Computed values

When the titanium vanadium carbide TiV₂C₃ (#12) (spin-orbit: if heavy) is calculated with r2SCAN with the coupling to phonons, the Sommerfeld coefficient γ in r2SCAN, with any correction for spin-orbit coupling is 10.96 mJ/(mol K²).

When ScAsS (#156) is calculated with r2SCAN, the volume is 21.4 Å³ per atom.

When TlGa3Al4I16 (P1) is calculated with r2SCAN, the shear modulus is 3 GPa and the Young's modulus is 8 GPa.

We ran PBEsol on Sc2Ti2ReIn (P4/mmm) and found that its formation energy is -0.25 eV per atom.

When SrWSiN₄ (#173) is calculated with r2SCAN, the volume is 15.2 Å³ per atom.

When intermetallic TiFe₆Co (#139) is calculated with r2SCAN, the formation energy is -0.11 eV per atom.

We ran r2SCAN on Sc3TiNb4N (P4/mmm) and found that its computed band gap is 0.00 eV.

When HgWAsPSe₂ (#156) is calculated with r2SCAN, the electronic permittivity by r2SCAN is 13.43.

We ran r2SCAN on NaSr6Mg23 (Fm-3m) and found that its formation energy is -0.05 eV per atom.

We ran PBEsol on the (211) surface plane of yttrium palladium oxide YPd₃O₄ (#223) and found that its surface energy is 1.03 J/m².

When the thallium magnesium gallium oxide TlMgGa₄O₈ (#216) is calculated with r2SCAN, the bulk modulus is 170 GPa.

We ran r2SCAN on the lanthanum manganese boride LaMnB₄ (#65) and found that its density is 5.94 g/cm³, its energy above competing phases is 94 meV/atom, its cohesive energy is 5.77 eV/atom and its states at Fermi level is 0.18 per eV per atom.

When ScNbO4 (I41md) (wavelength: 193) is calculated with HSE06 with independent particles, at long wavelengths, the long-wave refractive index by independent particles on HSE06's bands is 2.13 and the long-wave birefringence by independent particles on HSE06's bands is 0.100.

We ran r2SCAN+rVV10 on the strontium lanthanum silicide Sr₇LaSi₁₆ (#65) and found that its net magnetic moment is 0.00 μB per atom.

When the (111) surface plane of α-WO₃ (#129) is calculated with r2SCAN+rVV10, the surface energy is 0.75 J/m².

When the (111) surface of Y4Zr3O12 (P-1) is calculated with r2SCAN, the surface energy is 0.99 J/m².

We ran r2SCAN+rVV10 on the (210) surface plane of sodium silver aluminum telluride Na₄AgAlTe₄ (#61) and found that its surface energy is 0.35 J/m².

We ran r2SCAN on the yttrium gallium silicide Y₂GaSi₂ (#71) and found that its formation energy is -0.75 eV per atom.

We ran r2SCAN on the strontium calcium palladium oxide SrCa₆Pd₃O₁₂ (#1) and found that its formation energy is -2.28 eV per atom.

We ran r2SCAN on LiMgGa (Pnma) and found that its width of the hyperbolic range of photon energy is 0.00 eV, its chroma C* is 4, its lightness L* is 86, its redness a* is -2, its yellowness b* is -3 and its least plasma energy over polarisations is 3.05 eV.

When YBiO3 (defective fluorite-type cubic, Fm-3m) is measured, the smallest direct gap is 3.6 eV (film, spectroscopic ellipsometry and optical transmission). When the yttrium bismuth oxide YBiO₃ (#148) is calculated with HSE06, the computed least direct gap is 4.95 eV, the density is 6.08 g/cm³ and the energy above competing phases is 100 meV/atom.

We ran r2SCAN on the copper iron aluminum sulfide CuFe₄AlS₈ (#81) and found that its largest atomic moment is 3.48 μB, its magnetisation is 0.00 T, its size of the spin polarisation at Fermi level is 99 % and its lead of parallel spins over the best other order is -434 meV per magnetic atom.

In the lab, MnAlGe (P4/nmm) shows a density of 5.65 g/cm³ (tetragonal). We ran r2SCAN on Cu2Sb-type MnAlGe and found that its density is 5.76 g/cm³, its energy above competing phases is 20 meV/atom, its cohesive energy is 3.76 eV/atom and its states at Fermi level is 0.31 per eV per atom.

When Cu2Be9SnTe12 (P-42m) is calculated with r2SCAN, the formation energy is -0.37 eV per atom.

When MgAl₃GeN₅ (#20) is calculated with DD-r2SCANH with spin-orbit coupling, the computed band gap is 5.55 eV.

We ran r2SCAN on Sc4TiTaMo4C10 (R-3m) and found that its volume is 11.0 Å³ per atom.

We ran Meep, on r2SCAN on WRe2N (P-6m2) and found that its wire-grid extinction ratio at 365 nm is 54.7 dB and its wire-grid transmittance at 365 nm is 58 %.

When Mg15Ni14O32 (R32) is calculated with r2SCAN+U, the shear modulus is 105 GPa and the Young's modulus is 261 GPa.

We ran PBEsol on MoTc2Ga (Fm-3m) and found that its shear modulus is 82 GPa and its Young's modulus is 222 GPa.

We ran r2SCAN on GeNb₉O₉Cl₂₀F (#8) and found that its density is 3.38 g/cm³, its energy above competing phases is 24 meV/atom and its cohesive energy is 4.86 eV/atom.

When the holmium yttrium ruthenium boride HoYRu₂B₄ (#31) is calculated with r2SCAN, the volume is 12.3 Å³ per atom.

When CaGa₂Si₂As₂ (#166) (temperature: 300) is calculated with Boltzmann equation in r2SCAN, the mean lattice thermal conductivity at 300 K by the Boltzmann equation in r2SCAN is 13.90 W/(m K), the lattice thermal conductivity in r2SCAN at 300 K in the worst direction is 9.69 W/(m K), the ratio of the lattice thermal conductivity in r2SCAN at 300 K in the best direction to that in the worst is 1.7, the mean width of the phonons, as a share of their frequency, in r2SCAN at 300 K is 0.7 % and the share of the lattice thermal conductivity that is tunnelling between modes at 300 K by the Boltzmann equation in r2SCAN is 1.35 %.